crystal  space group  theory  longitudinal sound speed cl [km s⁻¹]  transverse sound speed cT [km s⁻¹]  characteristic Debye temperature Θ [K]  experiment
CoPS3  #12  BEEF-vdW  4.03  2.28  192  -
B1 PbTe  -  revPBE  2.92  1.72  165  longitudinal speed of sound 2900 m/s (NaCl type), transverse speed of sound 1600 m/s (NaCl type), Debye temperature 125 K (cubic, single crystal)
LaNiC2  Amm2  MS2  6.20  3.57  490  Debye temperature 445 K (orthorhombic Amm2, calorimetric, low-temperature specific heat)
PtHg2  #123  MS2  3.20  1.47  173  Debye temperature 167 K (tetragonal, from recoil-free fraction, two-phase HgPt + Hg2Pt sample, 199Hg Mössbauer spectroscopy)
trirutile-type NiTa2O6  -  GGA-PBE  6.00  3.21  463  -
α-Ti  #194  r2SCAN+D4  6.42  3.41  440  longitudinal speed of sound 5.99 km/s (298 K), transverse speed of sound 3.1 km/s (iodide titanium crystal bar), Debye temperature 420 K (α, calorimetric)
fcc Pb  -  BLYP  2.07  0.902  92.0  longitudinal speed of sound 2.1 km/s (isotropic material), transverse speed of sound 700 m/s (293 K), Debye temperature 85 K (calorimetric, fit at T near theta/2)
kagome Fe3Sn2  #166  vdW-DF3-opt2  4.77  2.67  351  -
SmPd2Al3  #191  DFT-LDA  5.54  3.08  396  -
Th3P4-type La3Te4  -  r2SCAN+D4  3.60  1.88  196  Debye temperature 205 K (calorimetric, low-temperature heat capacity)
H-phase Ti2CS  -  SCAN  9.04  5.53  784  longitudinal speed of sound 8180 m/s (polycrystal), transverse speed of sound 5.2 km/s (hexagonal 211 MAX phase, ceramic, 300 K, ultrasonic echo-pulse), Debye temperature 745 K (hexagonal 211 MAX phase, ceramic, 300 K, from elastic constants, ultrasonic time-of-flight)
CaO  -  RPBE  7.63  4.62  621  longitudinal speed of sound 8.155 km/s (rock salt, 298 K, Hill average of single-crystal constants, ultrasonic pulse), transverse speed of sound 4.88 km/s (rock salt, polycrystal), Debye temperature 673 K (298 K, from elastic constants, sound velocities)
Laves phase CsBi2  #227  DFT-LDA  2.45  1.19  121  Debye temperature 123 K (single crystal, calorimetric, low-temperature specific heat)
AlB2-type MgB2  P6/mmm  optB88-vdW  10.7  6.67  1002  Debye temperature 1050 K (calorimetric, specific heat)
3C-SiC  F-43m  GGA-PBEsol  12.1  7.61  1134  longitudinal speed of sound 11.2 km/s (cubic), Debye temperature 1200 K (3C, quoted as acoustic-phonon Debye temperature, approximate); SiC (phase not stated): transverse speed of sound 7485 m/s (ceramic)
PtHg  P4/mmm  vdW-DF3-opt2  3.35  1.39  179  PtHg (tetragonal, P4/mmm): Debye temperature 206 K (from recoil-free fraction, in two-phase PtHg/Hg2Pt sample, 199Hg Mössbauer spectroscopy)
pyrochlore Nd2Zr2O7  -  GGA-PBE  6.68  3.74  512  Debye temperature 514 K (pyrochlore, powder, calorimetric, heat capacity)
Fe2As  #129  r2SCAN+D4  4.53  2.09  289  Debye temperature 296 K (polycrystal, calorimetric, low-temperature specific heat)
Cr  #229  r2SCAN+rVV10  6.45  4.33  600  longitudinal speed of sound 6608 m/s (293 K), transverse speed of sound 4.005 km/s (polycrystal, 293 K), Debye temperature 630 K (bcc)
BaMn2P2  #139  GGA-PBE  4.52  2.74  330  Debye temperature 348 K (ThCr2Si2-type tetragonal, single crystal, calorimetric, low-temperature heat capacity)
thiospinel CuV2S4  -  GGA-PBE  5.81  2.88  374  -
LaFe4Sb12  #204  vdW-DF3-opt2  4.62  2.72  316  longitudinal speed of sound 4.6 km/s (skutterudite, 298 K, 99% dense), transverse speed of sound 2.71 km/s (skutterudite, 298 K, 99% dense), Debye temperature 331 K (filled skutterudite, 298 K, diffraction, framework atoms (Fe, Sb) only, Debye model applied to room-temperature Uiso, atomic displacement parameters)
B4C  Cm  r2SCAN+rVV10  14.4  9.11  1539  B4C (R-3m): transverse speed of sound 8.78 km/s (ceramic, 298 K, hot-pressed, 97% purity, about 99% dense, unstressed, ultrasonic pulse-echo), Debye temperature 1480 K (polycrystal, from elastic constants, ultrasonic pulse-echo overlap); B4C (rhombohedral, R-3m): longitudinal speed of sound 13800 m/s (300 K, near B4C)
pyrite FeS2  #205  r2SCAN+D4  8.40  5.41  748  longitudinal speed of sound 8.4 km/s (pyrite), transverse speed of sound 5.18 km/s (pyrite, isotropic polycrystalline average), Debye temperature 630 K (representative value)
FeGa3  #136  optB86b-vdW  5.36  3.14  411  Debye temperature 382 K (single crystal, calorimetric, T^3 term of heat capacity below 3 K)
Ba2YCu3O7  Pmmm  vdW-DF-cx  5.72  3.10  434  longitudinal speed of sound 4.2 km/s (ceramic, 300 K), transverse speed of sound 2.6 km/s (ceramic, 300 K), Debye temperature 440 K (specific heat)
chalcopyrite CuFeS2  -  vdW-DF3-opt2  4.95  2.21  285  longitudinal speed of sound 4.72 km/s (tetragonal chalcopyrite, ceramic, 300 K, ultrasonic 5 MHz transducer), transverse speed of sound 2.536 km/s (tetragonal chalcopyrite, ceramic, 300 K, ultrasonic 5 MHz transducer), Debye temperature 319 K (tetragonal chalcopyrite, ceramic, 300 K, from elastic constants, derived from ultrasonic sound velocities)
Fe3Si  Fm-3m  DFT-LDA  7.31  3.83  579  Debye temperature 437 K (calorimetric)
CrP4  C2/c  r2SCAN+D4  7.34  4.60  581  -
rhombohedral Sb  #166  rVV10  3.26  1.92  188  longitudinal speed of sound 3140 m/s (rhombohedral, 293 K), transverse speed of sound 1800 m/s, or 1.8 km/s (295 K), Debye temperature 211 K (rhombohedral, 0 K)
rock-salt EuS  -  GGA-PBEsol  4.29  2.61  293  Debye temperature 205 K (NaCl type, 298 K, diffraction, X-ray Debye-Waller factors)
cubic SrF2  #225  revPBE+D3  4.99  2.72  352  longitudinal speed of sound 5.208 km/s (fluorite, 300 K, Hill average of single-crystal constants, ultrasonic pulse), transverse speed of sound 2.845 km/s (300 K, Hill average of single-crystal elastic constants), Debye temperature 380 K (from elastic constants, ultrasonic elastic constants at low temperature)